{"formula": "hR3-CaSi₂", "xc": "PET-OMat-S (machine-learned potential)", "mean atomic volume [Å³/atom]": 22.6, "measured": "CaSi2 (P-3m1): volume = 22.25 Å³/atom (diffraction)"}
{"formula": "InGa₂P₃", "sg": "Cm", "case": "arsenic-for-phosphorus substitution (As_P) (next to 3 Ga and 1 In), -3.6% equibiaxial strain in (112̄0) ∥ cubic {110}, replacing 1 in every 12", "xc": "PET-OMAD-S (machine-learned potential)", "substitution energy [eV]": 0.16}
{"formula": "Cs₂IrCl₆(111)", "sg": "Fm3̄m", "case": "d_slab = 5.8 Å", "xc": "DFT (PBEsol)", "magnetization M [Bohr magnetons per atom]": 0.11}
{"formula": "ordered InSe₀.₅S₀.₅", "sg": "P3m1", "case": "2D sheet, 1-layer", "xc": "PET-MAD-S 1.6+D3(BJ) (machine-learned potential)", "cleaving energy [J/m2]": 0.30}
{"formula": "Re₂Ru₃Pd₃", "sg": "P1̄", "case": "gold-for-ruthenium substitution (Au_Ru) (next to 5 Pd, 3 Re and 4 Ru), substituted fraction x = 1/12", "xc": "DFT (PBE)", "substitution energy [eV]": 0.35}
{"formula": "BaZrO₃(100)", "sg": "I4/mcm", "case": "d_slab = 6.0 Å", "xc": "PBE0@PBE", "VBM depth below vacuum [eV]": 6.28}
{"formula": "rock-salt BaS", "sg": "Fm-3m", "xc": "DFT (PBEsol)", "mean atomic volume [Å³/atom]": 31.7, "measured": "volume = 32.58 Å³/atom (diffraction)"}
{"formula": "In₃Al₂As₂Sb₃(112̄0)", "sg": "R3m", "case": "d_slab = 4.4 Å", "xc": "PET-MAD-S 1.6 (machine-learned potential)", "surface energy [J/m2]": 0.44}
{"formula": "BiSbSe₃", "case": "neutral selenium vacancy (V_Se) (next to 2 Bi and 1 Sb) in a sheet, 20-atom supercell", "xc": "HSE06@PBE", "VBM depth below vacuum [eV]": 5.19}
{"formula": "zinc-blende HfC(110)", "case": "d_slab = 7.1 Å", "xc": "hybrid DFT (HSE06)", "E_vac − E_CBM [eV]": 2.76}
{"formula": "FeB-type HfSi", "sg": "Pnma", "case": "(010) surface, 3.8 Å film", "xc": "rev-vdW-DF2", "remark": "doubtful", "electron work function [eV]": 4.36}
{"formula": "Ti₃CN₂(001)", "sg": "Immm", "case": "d_slab = 4.5 Å", "xc": "PET-OMAD-S (machine-learned potential)", "surface energy [J/m2]": 3.08}
{"formula": "TiSiC₂(112̄0)", "sg": "P6₃mc", "case": "d_slab = 8.1 Å", "xc": "DFT (PBEsol)", "E_vac − E_CBM [eV]": 3.70}
{"formula": "Rh", "sg": "Fm-3m", "xc": "DFT (r2SCAN)", "electronic DOS in a window of about ±0.4 eV centered on the Fermi energy [states/eV per atom]": 1.370}
{"formula": "Mn₂FeCo₂Ni₇", "sg": "Pm", "xc": "MEAM (force field)", "transverse acoustic velocity vT in polycrystalline form [km/s]": 3.018, "Debye temperature from elastic constants [K]": 448.6}
{"formula": "alpha-Zr(101̄0)", "sg": "P6₃/mmc", "case": "d_slab = 11.0 Å", "xc": "DFT (PBEsol)", "electronic DOS in a window of about ±0.4 eV centered on the Fermi energy [states/eV per atom]": 1.388}